{"formula": "CrCdO₆I", "sg": "P3̄1c", "xc": "DFT-PBEsol", "largest atomic spin magnetic moment [μ_B]": 2.553, "ΔE relative to the P312 configuration [meV per atom]": -0.197}
{"formula": "FePb4S2Te3", "sg": "I4mm", "xc": "DFT-r2SCAN", "total magnetic moment per atom [μ_B/atom]": 0.4}
{"formula": "CaCuAuSn₂", "sg": "P1̄", "xc": "DFT-PBEsol", "average volume per atom [A^3/atom]": 22}
{"formula": "27H-SiC", "sg": "P3m1", "case": "+0.5% biaxial strain in the (0001) plane", "xc": "DFT-PBEsol", "average volume per atom [A^3/atom]": 10, "experimental value": "unstrained SiC (R3m): volume = 10.36 Å³/atom (diffraction)"}
{"formula": "W₃Se₄", "sg": "P6₃/m", "xc": "DFT-PBEsol", "remark": "doubtful: the average over energy may be far from the value at the Fermi level itself, and can even change the other way", "D(E) averaged from about 0.4 eV below to about 0.4 eV above EF [states/eV per atom]": 0.545}
{"formula": "SrMnCdP", "sg": "P4/nmm", "xc": "DFT-HSE06", "enthalpy of formation [eV per atom]": -0.6}
{"formula": "SrAu₂Se₂", "sg": "C2/c", "xc": "DFT-PBEsol", "average volume per atom [A^3/atom]": 25}
{"formula": "Na₂Co₂O₃F₂", "sg": "C2", "xc": "PBE+U", "total magnetic moment per atom [μ_B/atom]": 0.0}